DFT results

B2 AlPd (space group No. 221) / r²SCAN / average DOS within approximately ±0.4 eV of the Fermi level 0.305 states/eV per atom
AlIr2ZrY (space group No. 119), +1.2% uniaxial strain parallel to [001] / HSEsol+SOC / theoretical energy band gap 0.00 eV
MoWZrTa (space group No. 216) / PET-OMAD-S (machine-learned potential) / bulk modulus 182 GPa
SnInMg4 (space group No. 123) / HSE06 (remark: doubtful: it includes the strain energy of another functional's geometry) / formation energy from the elements -0.13 eV/atom
MoTi2 (space group No. 69), lattice fixed to that of V2Mo / HISS / average DOS within approximately ±0.2 eV of the Fermi level 0.997 states/eV per atom / ⟨vF⟩ 3.968 10⁵ m/s
Hf4AsC2S (space group P-6m2) / GGA-PBEsol / bulk modulus 185 GPa
W3Si4 (space group No. 139) / HISS / average DOS within approximately ±0.2 eV of the Fermi level 0.147 states/eV per atom
Al2Ti6N (space group No. 164) / r2SCAN+D3(BJ)-ATM / cell volume per atom 14.9 Å³ per atom
Al3Pt2La (space group No. 191) / GGA-PBEsol / average DOS within approximately ±0.2 eV of the Fermi level 0.555 states/eV per atom / modulus of rigidity (Hill average) 58.81 GPa / Young's modulus (Voigt–Reuss–Hill average) 153.4 GPa / C11 191.7 GPa / C12 78.83 GPa / C13 100.4 GPa
GaScY (space group No. 129), lattice fixed to that of YScSn / r²SCAN / average nearest-neighbor distance 3.081 Å / average Ga-site bond length (9 nearest neighbors) 3.133 Å
AgY2NaSe4 (space group No. 10), -2% uniaxial strain parallel to [010] / SevenNet-l3i5 (machine-learned potential) (remark: without LO-TO splitting) / highest-frequency Γ mode without LO–TO splitting 213 1/cm
CaSr3SO3 (space group No. 38) / HSE06 / theoretical energy band gap 3.94 eV
InTa3 (space group No. 123) / GAM / cell volume per atom 19.0 Å³ per atom
NaKRbP (space group No. 186) / r²SCAN / formation energy from the elements -0.38 eV/atom
zinc-blende ZnS (space group F-43m) / GGA-PBEsol (remark: without LO-TO splitting) / highest-frequency Γ mode without LO–TO splitting 280 1/cm [measured: highest zone-centre phonon = 278 cm⁻¹ (at 16 K, by Raman scattering)]
Ga3AlP3As (space group Amm2) / HSE06 / theoretical Eg (direct) 2.196 eV
SnSi2Ge2 (space group No. 8) / SOGGA / formation energy from the elements 0.06 eV/atom
B2 PdCu (space group Pm-3m), -1.5% biaxial strain in the (111) plane, other dimensions held / HISS / average DOS within approximately ±0.2 eV of the Fermi level 0.176 states/eV per atom / ⟨vF⟩ 11.05 10⁵ m/s / strain energy per atom 7.339 meV per atom / mean in-plane stress (negative in compression) -6.003 GPa
CuMoHf (space group No. 129) / TM (remark: doubtful: the cell isn't fully relaxed) / average DOS within approximately ±0.2 eV of the Fermi level 0.445 states/eV per atom
ScAsTe (space group No. 129) / r²SCAN / formation energy from the elements -1.10 eV/atom
L12 Mn3Ge (space group Pm-3m), +1% biaxial strain in the (001) plane / PBEsol+SOC / average DOS within approximately ±0.2 eV of the Fermi level 1.182 states/eV per atom / largest on-site spin moment 2.367 μB / maximum absolute local orbital moment 0.017 μB [measured: unstrained Mn3Ge (Pm-3m): ordered moment = 0.87 μB (powder, for Mn, saturation magnetisation per Mn)]
MoBr6 (space group No. 148), under an applied pressure of 4 GPa / PBEsol+DMFT / maximum dynamically screened moment of a d shell in the paramagnetic state 0.026 μB / max. instantaneous d moment 1.777 μB / effective mass enhancement 1.087
magnesium orthogermanate (space group No. 74) / rigid-ion Morse (force field) / bulk modulus 162 GPa [measured: Mg2GeO4 (Pnma): bulk modulus = 124.6 GPa (powder, synchrotron XRD in a diamond-anvil cell)]
GaPtLa2 (space group No. 123) / GGA-PBEsol (remark: doubtful) / average DOS within approximately ±0.2 eV of the Fermi level 0.611 states/eV per atom